First-principles data

* InAlS₃ [R3c, rhombohedral], under biaxial strain of +2% in the (0001) plane: DFT-PBEsol hole mass (harmonic mean over directions) 0.692 m_e
* YAl₂N₃ [Cmc2₁, orthorhombic], ε_[010] = -1%, uniaxial: HSE06@PBE calculated band gap 3.58 eV
* CsCl-type nickel monoaluminide: DFT-PBE volume 12.1 Å³/atom [experiment: volume = 11.96 Å³/atom (diffraction)]
* Na₃AlCSe [Ima2, orthorhombic], under biaxial strain of -2% in the (001) plane: DFT-PBEsol lattice constant a 5.617 Å, lattice constant b 12.43 Å, lattice constant c 6.707 Å, density 2.652 g/cm³, mean distance to the nearest neighbour 2.419 Å, shortest distance from Se to its first shell of neighbours 2.654 Å
* Te [Pm-3m], +2% biaxial strain in the (001) plane, other dimensions held: DFT-PBE (remark: doubtful) energy relative to the unstrained cell 9.445 meV/atom
* ZnBi2SnO6 [R3]: SevenNet-0 (machine-learned potential) elastic constant C44 27.48 GPa, Poisson's ratio (Hill average) 0.354, longitudinal speed of sound in a polycrystal 3.804 km/s, transverse speed of sound in a polycrystal 1.806 km/s, elastic Debye temperature 251.0 K
* Y₆ScInN₈ [P2/m, monoclinic]: LAK (remark: doubtful: it includes the strain energy of another functional's geometry) formation energy -1.64 eV/atom
* 4H-SiC [P63mc], at 7.5 GPa: GW (G₀W₀@PBEsol) calculated smallest direct gap 4.367 eV [experiment: SiC (cubic, F-43m) at ambient pressure: smallest direct gap = 6.0 eV (300 K)]
* In₄Al₂N₃As₃ [Pmm2, orthorhombic], under biaxial strain of -1% in the (001) plane: DFT-PBEsol longest distance from As to its first shell of neighbours 2.603 Å, strain normal to the (001) plane 1.468 %
* Ru₃Ir₂Co [C2/m, monoclinic], under biaxial strain of +0.5% in the (100) plane: PET-OMat-S (machine-learned potential) volume 13.6 Å³/atom
* rhombohedral molybdenum disulfide, biaxially strained by +1% in the (0001) plane, cell otherwise fixed: PBE+D3(BJ) (remark: doubtful) electron effective mass 0.67 m_e [experiment: MoS2 (P63/mmc): electron mass = 0.85 m_e (approximate, electron-doped surface layer, density of order 1e13 cm-2, ARPES)]
* Sc₂GaAlO₆ [P6̄m2, hexagonal]: DFT (r2SCAN) lattice constant a 3.255 Å, lattice constant c 11.63 Å, density 4.397 g/cm³, mean distance to the nearest neighbour 1.937 Å
* Hf₂SSeTe₂ [Cm, monoclinic], under biaxial strain of -1% in the (100) plane: DFT (LDA) density of states within about 0.4 eV of the Fermi level 0.225 states/eV per atom
* lonsdaleite silicon, under biaxial strain of -1.5% in the (0001) plane: DFT (r2SCAN) lowest optical phonon at the zone centre (negative if imaginary) 107.4 cm⁻¹
* NbZr2SnO8 [Amm2]: DFT-PBEsol calculated band gap 0.00 eV
* TaNb₂AsO₁₀ [Pm, monoclinic], ε_[010] = -3%, uniaxial: DFT-PBEsol energy relative to the unstrained cell 8.385 meV/atom, uniaxial stress, positive in tension -6.606 GPa
* Cu₆PtGa [P4/mmm, tetragonal]: MACE-MPA-0 (machine-learned potential) volume 12.8 Å³/atom
* GeSi₂N₄ [R3m, rhombohedral], under biaxial strain of +1.2% in the (112̄0) plane: DFT (LDA) volume 8.9 Å³/atom
* delafossite CuTaN2 [R-3m], +1.2% biaxial strain in the (0001) plane: DFT (r2SCAN) lattice constant a 3.180 Å, lattice constant c 17.33 Å, density 8.945 g/cm³, mean distance to the nearest neighbour 1.914 Å, shortest distance from N to its first shell of neighbours 1.849 Å, longest distance from N to its first shell of neighbours 1.849 Å [experiment: unstrained CuTaN2 (R-3m): a = 3.136, c = 17.438 Å (293 K, diffraction)]
* Co₂PdNi [Pmmm, orthorhombic]: DFT-PBE lowest optical phonon at the zone centre (negative if imaginary) 118.8 cm⁻¹
* AgAlSn₂O₆ [P4/mmm, tetragonal]: MACE-MPA-0 (machine-learned potential) volume 12.8 Å³/atom
* YSc2InN4 [P2/m], +0.75% biaxial strain in the (001) plane: AM05 calculated band gap 0.70 eV
* Ge [Ia-3]: DFT (r2SCAN) volume 21.2 Å³/atom [experiment: Ge (Fd-3m): volume = 22.64 Å³/atom (298 K, diffraction)]
* LaScO3 [P3m1]: DFT-PBE lattice constant a 3.706 Å, lattice constant c 5.943 Å, density 5.447 g/cm³, mean distance to the nearest neighbour 2.192 Å [experiment: LaScO3 (perovskite, Pnma): density = 5.786 g/cm³ (from unit-cell volume)]